Calculated properties

ordered Ba<sub>0.8</sub>Sr<sub>0.2</sub>Te in R-3m, #166, +3.6% strain along [0001], no Poisson relaxation by HSE06 → computed band-gap energy 2.36 eV
MgCu<sub>2</sub>SiS<sub>4</sub> in I-42m, #121, (001)-plane biaxial strain: +0.75% by r²SCAN+D3(BJ) → computed band-gap energy 2.18 eV; vs measured: unstrained MgCu2SiS4 (orthorhombic, Pmn21): band gap = 3.2 eV
PbNb<sub>2</sub>O<sub>6</sub> in C2/m, #12 by SOGGA → computed band-gap energy 2.34 eV
Al4N3P in P-43m, at 8 GPa by PBEsol → computed band-gap energy 0.00 eV
SrS<sub>2</sub> in I4/mcm, #140 by HSE06 → computed band-gap energy 2.37 eV; vs measured: SrS2 (C2/c): band gap = 2.47 eV (nanostructure, diffuse reflectance)
CuInGeS<sub>4</sub> in I-4, #82 by r2SCAN → computed band-gap energy 1.56 eV
PbCdSe2 in P4/nmm by GAM → computed band-gap energy 0.33 eV
ordered BaHf<sub>0.5</sub>Zr<sub>0.5</sub>O<sub>3</sub> in P4/mmm, #123, (001)-plane biaxial strain: -1.6% by r2SCAN → computed band-gap energy 3.89 eV